Ge3Si [P-4m2] by PET-OMAD-S (machine-learned potential) → average volume per atom 22 Å3/atom
CaCu5-type Ni5La by DFT (PBE) → average volume per atom 14 Å3/atom; vs lab value: volume = 14.42 Å³/atom (diffraction)
tantalum niobium carbide (TaNb4C5) [R-3m] by DFT (PBE) → ρ_calc 9.030 g/cm³, mean nearest-neighbour distance 2.238 angstrom, lattice parameter along the a axis 3.170 angstrom, c-axis length 38.84 angstrom, average distance from the C site to its 6 nearest neighbors 2.242 angstrom
Sb2Te3 [R-3m] by rev-vdW-DF2 → G_VRH 21.34 GPa, E_Hill 52.98 GPa, C11 72.35 GPa, C12 18.07 GPa, C13 23.64 GPa, C33 40.83 GPa; vs lab value: shear modulus = 18 GPa (polycrystal, 300 K, resonant ultrasound), Young's modulus = 45 GPa (polycrystal, 300 K, resonant ultrasound)
K2NiF4-type ZrBa2O4 by GW (G₀W₀@PBE) → theoretical Eg 4.6 eV
SbAl5PAs5 [Cm] by r2SCAN meta-GGA (remark: doubtful) → hole conductivity effective mass (directional harmonic mean) 0.876 m0
CdCl2 [R-3m], +1% biaxial strain in the (0001) plane by PBE+D3(BJ) → ΔE vs. the undeformed cell 0.732 meV per atom, average in-plane normal stress (+ tensile, − compressive) 0.628 GPa
intermetallic AgAl [Cmmm] by DFT (PBEsol) → average DOS within approximately ±0.2 eV of the Fermi level 0.271 states/eV per atom, ⟨vF⟩ 10.55 10⁵ m/s